Task: estimate the r2SCAN+U ΔSCF, scaled to measurement result for orthorhombic Ca3PbSe4 (#47).
Answer: estimated lowest 4f→5d absorption energy of Ce³⁺ 2.66 eV

Task: estimate the PBEsol ΔSCF, scaled to measurement result for monoclinic CaBiO2Cl (#11).
Answer: estimated lowest 4f→5d absorption energy of Ce³⁺ 3.49 eV